PET-OMAD-S+D3(BJ) (machine-learned potential) gives YSc2InN4 (space group I-4m2) (+1.5% biaxial strain in the (001) plane) a volume of 12.3 Å^3/atom.
PBEsol+SOC predicts that KMgBi (space group P4/nmm) has a compression modulus of 20 GPa.
PET-OMAD-S (machine-learned potential) predicts that CsLaAsCl (space group R3m) has a polycrystalline shear modulus in the Voigt-Reuss-Hill approximation of 13.28 GPa, a Hill-averaged Young's modulus of 34.31 GPa, an elastic stiffness constant C11 of 54.03 GPa, an elastic stiffness constant C12 of 19.43 GPa, an elastic stiffness constant C13 of 17.44 GPa and an elastic stiffness constant C33 of 36.00 GPa.
PET-OMat-S (machine-learned potential) gives Hf2Ti5IrSi8 (space group Pm) a lowest optical phonon frequency at Γ (imaginary shown as negative) of 62.92 cm^-1.
r2SCAN predicts that PrBi2O4I (space group P4/mmm) has a net magnetic moment μ of 0.25 μ_B/atom.
PBE predicts that L21 MnCo2Ga has a net magnetic moment μ of 1.03 μ_B/atom. When MnCo2Ga (Fm-3m) is measured, the saturation moment per atom is 1.018 μB (single crystal, 5 K, SQUID magnetometry).
Tersoff (force field) gives SiGe (space group Pmm2) (remark: without LO-TO splitting) a highest-frequency Γ mode without LO–TO splitting of 503 cm^-1. As measured, Si0.5Ge0.5 (diamond-type random alloy, Fd-3m) has a highest zone-centre phonon of 490 cm⁻¹ (film, 300 K, Raman scattering).
r2SCAN gives GaAl4P5 (space group Imm2) a hole conductivity effective mass (directional harmonic mean) of 0.340 m_0.
PW91 predicts that Ru2PAs (space group Pmc21) (+6.75% shear strain between [010] and [001]) has a DOS within ~0.2 eV of E_F of 0.552 states/eV per atom.
PW91 predicts that Ge2Sb2O5 (space group P-3m1) has a DOS within ~0.2 eV of E_F of 0.095 states/eV per atom.
MACE-MPA-0 (machine-learned potential) gives ScGaO3 (space group C2/m) (remark: without LO-TO splitting) a highest-frequency Γ mode without LO–TO splitting of 670 cm^-1.
LDA gives θ-CuGa2 (space group P4/mmm) (+4.5% biaxial strain in the (001) plane) a volume of 15.6 Å^3/atom. Experiment gives unstrained CuGa2 (P4/mmm) a volume of 15.59 Å³/atom (diffraction).